Cd3NiO4 (I4mm, no. 107), in the Cd3PbO4 lattice / rVV10 / calculated band gap: 0.0 eV
A-La2O3 / rSCAN / calculated band gap: 4.3 eV; vs measured: band gap 6.0 eV
PbF2 (Fm-3m, no. 225) / HSE06@PBE / calculated band gap: 5.7 eV; vs measured: band gap 5.0 eV (cubic)
Fe3C (Pnma, no. 62), +0.75% equibiaxial strain in (100) / DFT (PBEsol) / calculated band gap: 0.0 eV; vs measured: unstrained Fe3C (Pnma): band gap 0 eV (a metal, no gap)
Cu3Ti-type Cu3Sn, biaxially strained by +1.5% in the (001) plane, cell otherwise fixed / DFT (LDA) / calculated band gap: 0.0 eV; vs measured: unstrained Cu3Sn (phase not stated): band gap 0 eV (a metal, no gap)
GaAl3PSbAs2 (Amm2, no. 38) / HSE06@PBE / calculated band gap: 1.3 eV
BeBr2 (Ibam), -1.5% uniaxial strain along [001] / HSE06@PBE / calculated band gap: 6.5 eV
SrI2 (Fm-3m, no. 225), -1.5% equibiaxial strain in (001) / PBE+D3(BJ) / calculated band gap: 3.0 eV
MgZnGa4O8 (F-43m, no. 216) / DFT (LDA) / calculated band gap: 2.9 eV; vs measured: MgZnGa4O8 (alloy, Fd-3m): band gap 4.75 eV (optical absorption)
ZrSnSi2O8 (Immm) / DFT (r2SCAN) / calculated band gap: 3.2 eV
AlSb / hybrid DFT (HSE06) / calculated band gap: 1.7 eV; vs measured: band gap 1.62 eV (cubic, 298 K)
SnSe, 2D sheet / DFT (PBE) / calculated band gap: 2.2 eV
MgCl2 (P4_2/mnm, no. 136), +1% equibiaxial strain in (001) / GW (G0W0@LDA) / calculated band gap: 7.1 eV; vs measured: unstrained MgCl2 (R-3m): band gap 9.2 eV
hcp Ag (P6_3/mmc, no. 194), biaxially strained by -3% in the (0001) plane, cell otherwise fixed / DFT (r2SCAN) / calculated band gap: 0.0 eV; vs measured: unstrained Ag (Fm-3m): band gap 0 eV (a metal, no gap)
TaNb2VO10 (Pm, no. 6) / TPSS / calculated band gap: 1.5 eV
GeSi2 (P-3m1, no. 164), +1.2% equibiaxial strain in (0001) / PBE0 / calculated band gap: 1.9 eV
AgPd2AuIn2 (P3m1, no. 156), +0.8% equibiaxial strain in (11-20) / DFT (PBE) / calculated band gap: 0.0 eV
PdAuAgSb (R-3m, no. 166), at p = 5 GPa / DFT (r2SCAN) / calculated band gap: 0.0 eV
Sb2AlAs3 (I-4m2, no. 119) / MS2 / calculated band gap: 0.0 eV
NbP (I4_1md, no. 109), +2% axial strain in the [001] direction / DFT (LDA) / calculated band gap: 0.0 eV; vs measured: unstrained NbP (I41md): band gap 0 eV (a metal, no gap)
Sr2TiSnO6 (I4/m, no. 87), +1% axial strain in the [001] direction / hybrid DFT (HSE06) / calculated band gap: 4.3 eV
InGaN2 (Pmn2_1, no. 31), biaxially strained by +2% in the (001) plane, cell otherwise fixed / DFT (LDA) / calculated band gap: 0.2 eV; vs measured: In0.5Ga0.5N (alloy, wurtzite, P63mc): band gap 1.75 eV (film, 295 K, optical absorption)
SrSnCSe (R3m, no. 160), at p = 2 GPa / DFT (PBEsol) / calculated band gap: 0.0 eV
TiSi (F-43m, no. 216) / rSCAN / calculated band gap: 0.3 eV; vs measured: TiSi (Pnma): band gap 0 eV (metallic, no gap)